Computed values

## Sc3CP (space group Cmcm, No. 63)
PET-OMAD-S (machine-learned potential) results
remark: without LO-TO splitting
highest zone-center phonon frequency: 520 cm⁻¹

## C6H18B3Cl6N3Pb3 (space group R3c, No. 161)
HSE06+D3(BJ) results
remark: without LO-TO splitting
highest zone-center phonon frequency: 3576 cm⁻¹

## Cu2Pt3Fe (space group P4/mmm, No. 123)
HSE06 results
remark: without LO-TO splitting
highest zone-center phonon frequency: 229 cm⁻¹

## Pb4SSe2Te (space group P4/mmm)
MACE-MPA-0 (machine-learned potential) results
remark: without LO-TO splitting
highest zone-center phonon frequency: 207 cm⁻¹

## SnNb5 (space group Cmmm, No. 65)
PBEsol results
remark: without LO-TO splitting
highest zone-center phonon frequency: 251 cm⁻¹

## TmKSe2 (space group R-3m, No. 166)
SevenNet-l3i5 (machine-learned potential) results
remark: without LO-TO splitting
highest zone-center phonon frequency: 170 cm⁻¹

## SnB2O3F2 (space group P31m, No. 157)
PBEsol results
remark: without LO-TO splitting
highest zone-center phonon frequency: 990 cm⁻¹

## AlPtFe2C (space group P4/mmm, No. 123)
PET-OMat-S (machine-learned potential) results
remark: without LO-TO splitting
highest zone-center phonon frequency: 617 cm⁻¹

## Ni2Pd2Ag4Fe11Mn (space group I4mm, No. 107)
PET-OMat-S (machine-learned potential) results
remark: without LO-TO splitting
highest zone-center phonon frequency: 288 cm⁻¹

## PdV3N (space group Pm-3m, No. 221)
MACE-MPA-0 (machine-learned potential) results
remark: without LO-TO splitting
highest zone-center phonon frequency: 517 cm⁻¹

## layered CrLiO2, uniaxial [0001] strain of +0.8%
rigid-ion Morse (force field) results
remark: not the ground state; without LO-TO splitting
highest zone-center phonon frequency: 775 cm⁻¹
experiment: unstrained CrLiO2 (R-3m): highest zone-centre phonon = 589 cm⁻¹ (powder, Raman scattering at ambient conditions)

## CdMgLi2F6 (space group P4/mmm, No. 123)
PET-MAD-S 1.6+D3(BJ) (machine-learned potential) results
remark: without LO-TO splitting
highest zone-center phonon frequency: 646 cm⁻¹

## ZrNiO3 (space group R-3, No. 148)
PBEsol results
remark: without LO-TO splitting
highest zone-center phonon frequency: 638 cm⁻¹

## Ga3Co2Zr3 (space group P-62m, No. 189)
PET-OMat-S (machine-learned potential) results
remark: without LO-TO splitting
highest zone-center phonon frequency: 217 cm⁻¹

## ZnPtSrAs2 (space group I-4m2, No. 119)
PET-MAD-S 1.6 (machine-learned potential) results
remark: without LO-TO splitting
highest zone-center phonon frequency: 182 cm⁻¹

## PtRu2Lu3 (space group P4/mmm, No. 123)
MACE-MPA-0 (machine-learned potential) results
remark: without LO-TO splitting
highest zone-center phonon frequency: 146 cm⁻¹

## C14H30Cl2N4O8 (space group P1, No. 1), at p = 4 GPa
r2SCAN+D3(BJ) results
remark: doubtful: the cell isn't fully relaxed; without LO-TO splitting
highest zone-center phonon frequency: 3507 cm⁻¹

## Ag2Cs3I (space group P4/mmm, No. 123)
MACE-MPA-0+D3(BJ) (machine-learned potential) results
remark: without LO-TO splitting
highest zone-center phonon frequency: 72 cm⁻¹

## InAlAs2 (space group P3m1)
LDA results
remark: without LO-TO splitting
highest zone-center phonon frequency: 350 cm⁻¹

## Sn2Hg2Sr (space group P21/m, No. 11)
PBEsol results
remark: without LO-TO splitting
highest zone-center phonon frequency: 159 cm⁻¹

## Al7Co5 (space group Amm2, No. 38)
EAM (force field) results
remark: without LO-TO splitting
highest zone-center phonon frequency: 331 cm⁻¹

## Ca2NbO4 (space group I4/mmm)
PBEsol results
remark: without LO-TO splitting
highest zone-center phonon frequency: 684 cm⁻¹

## AlRhIrMg (space group F-43m, No. 216)
LDA results
remark: without LO-TO splitting
highest zone-center phonon frequency: 362 cm⁻¹

## PdPt6Fe (space group P4/mmm, No. 123)
EAM (force field) results
remark: without LO-TO splitting
highest zone-center phonon frequency: 198 cm⁻¹

## Mn2TiS4 (space group Cm)
PET-OMat-S (machine-learned potential) results
remark: without LO-TO splitting
highest zone-center phonon frequency: 393 cm⁻¹

## L10 CoPt (space group P4/mmm)
PBEsol results
remark: without LO-TO splitting
highest zone-center phonon frequency: 224 cm⁻¹

## RbCsBrI (space group P4/mmm, No. 123), uniaxial [100] strain of -3%
r2SCAN+D4 results
remark: without LO-TO splitting
highest zone-center phonon frequency: 92 cm⁻¹

## Mo3Ta4 (space group R3m, No. 160)
PET-OMAD-S (machine-learned potential) results
remark: without LO-TO splitting
highest zone-center phonon frequency: 222 cm⁻¹

## PbAg7 (space group Fm-3m, No. 225)
vdW-DF-C09 results
remark: without LO-TO splitting
highest zone-center phonon frequency: 178 cm⁻¹

## PbTaY (space group P4/nmm, No. 129)
PBEsol results
remark: without LO-TO splitting
highest zone-center phonon frequency: 177 cm⁻¹

## SnLa2SrO6 (space group R-3, No. 148)
WC results
remark: without LO-TO splitting
highest zone-center phonon frequency: 605 cm⁻¹

## Mn2NbV3 (space group P4/mmm, No. 123)
r²SCAN results
remark: without LO-TO splitting
highest zone-center phonon frequency: 353 cm⁻¹